| formula | symmetry | case | measured | theory | result |
|---|---|---|---|---|---|
| GaN | P63/mmc | - | GaN (wurtzite, P63mc): band gap 3.5 eV (300 K) | GW (G0W0 from PBE) | calculated electronic band gap 2.4 eV |
| Co3Pd3In2Sb2 | Pmm2 | - | - | PET-OMat-S (machine-learned potential) | softest optical mode frequency at q = 0 (negative if unstable) 34.61 cm^-1 |
| Ru | - | - | volume 13.55 Å³/atom (diffraction) | RPBE | average volume per atom 14 A^3/atom |
| LiBr | - | two-dimensional (2D) nanosheet | - | DFT-PBEsol | mean nearest-neighbour distance 2.500 Å; thickness between the outermost atoms 3.073 Å; a-axis lattice constant 4.247 Å; avg. NN distance at the Li site (7 neighbors) 2.824 Å |
| Co2PtIrSi4 | Pm | - | - | DFT-PBEsol | heat of formation -0.7 eV/atom |
| ScAlO3 | R3c | - | - | DFT-PBEsol | static k value 15 |
| ordered In0.125Al0.875N | P3m1 | on the lattice of GaAl7N8 | - | DFT-PBEsol | calculated smallest direct gap 1.508 eV |
| LaNbO4 | P-4m2 | - | - | DFT-PBE | softest optical mode frequency at q = 0 (negative if unstable) -233.6 cm^-1 |
| Ta2Nb2AsP3 | Cm | -2.4% biaxial strain in the (010) plane | - | DFT-PBEsol | average volume per atom 15 A^3/atom |
| InGa2AlO6 | R3 | R3 order with 23% unlike pairs | - | DFT-PBE | configurational energy relative to the ordered R3 structure containing 54% unlike pairs 1.944 meV/atom |
| NaTaO3 | R-3 | - | NaTaO3 (Pnma): volume 11.74 Å³/atom (diffraction) | PET-MAD-S 1.6 (machine-learned potential) | average volume per atom 13 A^3/atom |
| Heusler TiRu2Al | Fm-3m | - | - | SevenNet-l3i5 (machine-learned potential) | polycrystalline longitudinal sound velocity 5.493 km/s; S-wave velocity of the polycrystalline material 2.433 km/s; elastic-constant Debye temperature TD 337.9 K |
| AgNaO | P4/mmm | at 2.5 GPa | AgNaO (I-4m2) at ambient pressure: volume 17.37 Å³/atom (diffraction) | PW91 | average volume per atom 15 A^3/atom |
| SnGe | I-4m2 | -1% biaxial strain in the (110) plane | - | DFT-PBEsol | calculated electronic band gap 0.0 eV |
| SbB5P6 | Amm2 | - | - | optB88-vdW | average volume per atom 18 A^3/atom |
| Mg3CTe | Pm-3m | -1.6% biaxial strain in the (001) plane | - | DFT-PBE | ΔE vs. the undeformed cell 4.481 meV/atom; average in-plane normal stress (+ tensile, − compressive) -2.317 GPa |
| ordered Sc0.25Al0.75N | Pm-3m | - | - | PBE0 | calculated smallest direct gap 4.165 eV |
| ScAlN2 | I-42d | - | - | r2SCAN+rVV10 | heat of formation -1.7 eV/atom |
| HfSnSeS3 | - | two-dimensional (2D) nanosheet, +1.6% uniaxial strain in its plane, at right angles to a shortest lattice vector | - | revPBE | ionization potential (IP) 6.4 eV |
| BSb | - | sheet, +3.6% biaxial strain in its plane | - | DFT-PBE | ΔE vs. the undeformed cell 54.66 meV/atom; mean in-plane stress (σxx + σyy)/2 (negative in compression) 3.688 N/m |
| HfSi2N4 | Imma | - | - | MACE-MPA-0+D3(BJ) (machine-learned potential) | average volume per atom 10 A^3/atom |
| ordered Mg0.125Zn0.875Se | Pm | - | - | HSE06@PBE | calculated electronic band gap 2.5 eV |
| Cu6SbAsSe8 | Amm2 | +1.5% biaxial strain in the (001) plane, other dimensions held | - | DFT-PBEsol | DOS near EF (about ±0.4 eV) 0.423 states/eV per atom; ΔE vs. the undeformed cell 4.292 meV/atom; average in-plane normal stress (+ tensile, − compressive) 2.111 GPa |
| δ-TiH2 | Fm-3m | - | density 3.752 g/cm³ (fcc), a = 4.454 Å (high-temperature form, above 37 C) | DFT-PBE | calculated density 3.836 g/cm3; mean nearest-neighbour distance 1.914 Å; a-axis lattice constant 4.420 Å; avg. NN distance at the Ti site (8 neighbors) 1.914 Å |